{"compound": "Sn7S5Se2", "space_group": "C2/m", "method": "PBEsol", "volume per atom [A^3/atom]": 24.4}
{"compound": "triclinic Ga2Al2Te5Se", "space_group": "P1, #1", "method": "PBEsol", "volume per atom [A^3/atom]": 29.7}
{"compound": "Zr2Si5C7", "space_group": "R3m", "method": "r2SCAN", "volume per atom [A^3/atom]": 12.0}
{"compound": "rhombohedral ScIn3S6", "space_group": "R-3, #148", "system": "+1% biaxial strain in the (10-10) plane", "method": "r2SCAN", "volume per atom [A^3/atom]": 22.3}
{"compound": "hexagonal Nb4Ga3", "space_group": "P6/mmm, #191", "method": "HSE12", "volume per atom [A^3/atom]": 16.2}
{"compound": "tetragonal SrPtTl6", "space_group": "P4/mmm, #123", "method": "r2SCAN", "volume per atom [A^3/atom]": 29.5}
{"compound": "GaAl3N3As", "space_group": "P3m1", "method": "PBEsol", "volume per atom [A^3/atom]": 13.1}
{"compound": "TiSnS2Se2", "space_group": "P-3m1", "method": "rVV10", "volume per atom [A^3/atom]": 23.4}
{"compound": "trigonal Ni2CoCuSn4", "space_group": "P-3m1, #164", "method": "SevenNet-l3i5 (machine-learned potential)", "volume per atom [A^3/atom]": 17.7}
{"compound": "rhombohedral MnInF6", "space_group": "R-3m, #166", "method": "r2SCAN", "volume per atom [A^3/atom]": 11.7}
{"compound": "hexagonal Co5Al", "space_group": "P-62m, #189", "system": "+1% biaxial strain in the (0001) plane", "method": "LDA", "volume per atom [A^3/atom]": 10.6}
{"compound": "orthorhombic SmYCo", "space_group": "Immm, #71", "system": "-1% biaxial strain in the (100) plane", "method": "PBEsol", "remark": "doubtful", "volume per atom [A^3/atom]": 24.1}
{"compound": "LaCrCl2F4", "space_group": "I4/mmm", "system": "spins alternating (001) planes", "method": "PBEsol", "volume per atom [A^3/atom]": 22.4}
{"compound": "tetragonal Cs2MgSnS4", "space_group": "I-42m, #121", "method": "HSE06", "volume per atom [A^3/atom]": 30.5}
{"compound": "orthorhombic Ga2AlN2P", "space_group": "Imm2, #44", "system": "-0.5% biaxial strain in the (010) plane", "method": "LDA", "volume per atom [A^3/atom]": 13.5}
{"compound": "C22H12S4", "space_group": "P-1", "method": "HSE06+D3", "volume per atom [A^3/atom]": 11.2, "experiment": "volume 10.92 Å³/atom (93 K, diffraction)"}